Computed values

[DFT-PBEsol] TaTi3Si4 (tantalum titanium silicide) (Pmmm): lattice parameter a = 3.552 Å, cell parameter along the b axis = 4.332 Å, lattice parameter c = 7.542 Å
[DFT (r2SCAN)] Ti2Ta2NbVC6 (Amm2): lattice parameter a = 4.388 Å, cell parameter along the b axis = 4.389 Å, lattice parameter c = 13.15 Å
[DFT (r2SCAN)] tetragonal AgInS2, zinc-on-silver substitution, 1 in 8: lattice parameter a = 5.848 Å, lattice parameter c = 11.47 Å, mean dopant-site bond length (CN = 4) = 2.388 Å, atomic volume change ΔΩ/Ω0 = -0.266 %
[DFT-PBEsol] Hf3Sn3N8 (hafnium tin nitride) (R-3m): lattice parameter a = 6.395 Å, lattice parameter c = 15.57 Å
[DFT-PBEsol] TaNbC (tantalum niobium carbide) (P3m1): lattice parameter a = 3.103 Å, lattice parameter c = 4.936 Å
[DFT-PBEsol] rock-salt SnSb (Fm-3m), Si substituting for Sb, 1 in 16: lattice parameter a = 6.060 Å, mean dopant-site bond length (CN = 6) = 2.875 Å, atomic volume change ΔΩ/Ω0 = -1.478 %
[r²SCAN+rVV10] TaWMo2S8 (tantalum tungsten molybdenum sulfide) (Pmm2): lattice parameter a = 3.216 Å, cell parameter along the b axis = 12.29 Å, lattice parameter c = 5.573 Å
[DFT-PBE] PbGeSi8 (Cm): lattice parameter a = 6.884 Å, cell parameter along the b axis = 3.972 Å, lattice parameter c = 16.56 Å, crystal density = 3.736 g/cc, nearest-neighbor distance averaged over all atoms = 2.398 Å, average nearest-neighbor distance around Pb (CN = 4) = 2.606 Å
[DFT (r2SCAN)] SnGeSiN4 (P21/m): lattice parameter a = 8.094 Å, cell parameter along the b axis = 3.119 Å, lattice parameter c = 8.196 Å, crystal density = 5.038 g/cc, nearest-neighbor distance averaged over all atoms = 1.801 Å, interaxial angle β in the conventional cell = 118.7 deg
[DFT (r2SCAN)] ordered Hf1.5Zr0.5CN (Pmm2), oxygen-on-nitrogen substitution (next to 6 Hf), 25% O: lattice parameter a = 3.253 Å, cell parameter along the b axis = 4.579 Å, lattice parameter c = 6.538 Å, mean dopant-site bond length (CN = 6) = 2.380 Å, atomic volume change ΔΩ/Ω0 = 0.310 %
[DFT-PBEsol] γ-SnF2 (P41212), indium-on-tin substitution, 25% In: lattice parameter a = 5.052 Å, lattice parameter c = 7.969 Å, mean dopant-site bond length (CN = 4) = 2.199 Å, atomic volume change ΔΩ/Ω0 = -2.514 %
[DFT-PBEsol] WGeSi (I4mm), vanadium-on-tungsten substitution, 20% V: lattice parameter a = 3.243 Å, lattice parameter c = 8.005 Å, mean dopant-site bond length (CN = 10) = 2.623 Å, atomic volume change ΔΩ/Ω0 = -0.953 %
[DFT (r2SCAN)] TiNbO4 (Imm2), N substituting for O (next to 2 Nb and 1 Ti), 25% N: lattice parameter a = 3.884 Å, cell parameter along the b axis = 6.269 Å, lattice parameter c = 8.813 Å, mean dopant-site bond length (CN = 3) = 1.970 Å, atomic volume change ΔΩ/Ω0 = -1.491 %
[DFT (r2SCAN)] 4H-Ag (P63/mmc), platinum substitutional (site 2 of 2), 25% Pt: lattice parameter a = 2.832 Å, lattice parameter c = 9.559 Å, mean dopant-site bond length (CN = 12) = 2.853 Å, atomic volume change ΔΩ/Ω0 = -4.298 %
[DFT-PBEsol] fluorite-type CoSi2, silver-on-cobalt substitution, 1 in 8: lattice parameter a = 5.378 Å, mean dopant-site bond length (CN = 8) = 2.499 Å, atomic volume change ΔΩ/Ω0 = 3.788 %
[PBE+D3(BJ)] Sn3PtS8 (tin platinum sulfide) (P-1), chlorine-on-sulfur substitution (site 1 of 4), 1 in 16: lattice parameter a = 3.659 Å, cell parameter along the b axis = 6.321 Å, lattice parameter c = 11.86 Å, mean dopant-site bond length (CN = 3) = 2.755 Å, atomic volume change ΔΩ/Ω0 = 2.091 %
[DFT (LDA)] Bi3SbSe6, two-dimensional structure: lattice parameter a = 4.053 Å, cell parameter along the b axis = 7.029 Å, thickness excluding van der Waals radii = 6.935 Å
[DFT-PBE] Hf3CN2 (I4/mmm): lattice parameter a = 3.227 Å, lattice parameter c = 13.79 Å, crystal density = 13.31 g/cc, nearest-neighbor distance averaged over all atoms = 2.268 Å, shortest interatomic distance d_min = 2.253 Å
[DFT (r2SCAN)] CuAlCl4 (copper aluminum chloride) (P-42c): lattice parameter a = 5.404 Å, lattice parameter c = 10.02 Å; vs experiment: a = 5.441, c = 10.113 Å (single crystal, single-crystal X-ray diffraction)
[DFT-PBE] CuGaTi2O6 (copper gallium titanium oxide) (R3), mercury-on-gallium substitution, 1 in 4: lattice parameter a = 5.154 Å, lattice parameter c = 14.13 Å, mean dopant-site bond length (CN = 6) = 2.335 Å, atomic volume change ΔΩ/Ω0 = 3.470 %
[PBE+D3(BJ)] NbMoSe4 (Pmma): lattice parameter a = 12.51 Å, cell parameter along the b axis = 3.348 Å, lattice parameter c = 5.810 Å, crystal density = 6.892 g/cc, nearest-neighbor distance averaged over all atoms = 2.548 Å, mean interlayer distance = 6.253 Å
[DFT-PBE] Li (Cmcm): lattice parameter a = 3.045 Å, cell parameter along the b axis = 5.302 Å, lattice parameter c = 4.987 Å, crystal density = 0.573 g/cc, nearest-neighbor distance averaged over all atoms = 3.045 Å, average nearest-neighbor distance around Li (CN = 12) = 3.053 Å; vs experiment: Li (bcc, Im-3m): density = 0.53 g/cm³ (293 K)
[DFT (r2SCAN)] ordered ZnTe0.25Se0.75 (P-43m): lattice parameter a = 5.779 Å
[DFT (LDA)] Sn3Si5 (R3m), Sb substituting for Sn (site 1 of 3), under +1.6% of biaxial strain in the (0001) plane, 16.7% Sb: lattice parameter a = 4.182 Å, lattice parameter c = 39.82 Å, mean dopant-site bond length (CN = 4) = 2.650 Å, atomic volume change ΔΩ/Ω0 = -0.485 %
[DFT (r2SCAN)] Ti5NbRu6 (I4/mmm): lattice parameter a = 4.364 Å, lattice parameter c = 18.51 Å
[rev-vdW-DF2] ScGe2InTe5 (P3m1), antimony-on-tellurium substitution (site 1 of 5), 5% Sb: lattice parameter a = 4.138 Å, lattice parameter c = 17.58 Å, mean dopant-site bond length (CN = 3) = 2.775 Å, atomic volume change ΔΩ/Ω0 = -0.618 %
[DFT-PBE] ordered Si0.5Sn0.5 (P3m1), bismuth-on-tin substitution (site 1 of 3), 1 in 12: lattice parameter a = 4.285 Å, lattice parameter c = 10.66 Å, mean dopant-site bond length (CN = 4) = 2.749 Å, atomic volume change ΔΩ/Ω0 = 1.438 %
[DFT (r2SCAN)] Cd2HgSTe2 (P3m1), arsenic-on-tellurium substitution (next to 1 Cd and 3 Hg), 1 in 8: lattice parameter a = 4.433 Å, lattice parameter c = 10.99 Å, mean dopant-site bond length (CN = 4) = 2.571 Å, atomic volume change ΔΩ/Ω0 = -2.402 %
[DFT (r2SCAN)] ordered PbZr0.5Hf0.5O3 (R3m): lattice parameter a = 5.867 Å, lattice parameter c = 14.57 Å, crystal density = 8.943 g/cc, nearest-neighbor distance averaged over all atoms = 2.112 Å, average nearest-neighbor distance around Pb (CN = 3) = 2.440 Å
[DFT-PBE] CoCu (C2/m): lattice parameter a = 12.97 Å, cell parameter along the b axis = 2.486 Å, lattice parameter c = 4.477 Å, crystal density = 8.878 g/cc, nearest-neighbor distance averaged over all atoms = 2.452 Å, interaxial angle β in the conventional cell = 107.8 deg
[DFT (r2SCAN)] SiC (P3m1), nitrogen-on-carbon substitution (site 1 of 5), 1 in 20: lattice parameter a = 3.074 Å, lattice parameter c = 12.55 Å, mean dopant-site bond length (CN = 4) = 1.920 Å, atomic volume change ΔΩ/Ω0 = -0.537 %
[DFT-PBEsol] SnSe2 (tin selenide), two-dimensional structure: lattice parameter a = 3.798 Å, thickness excluding van der Waals radii = 3.174 Å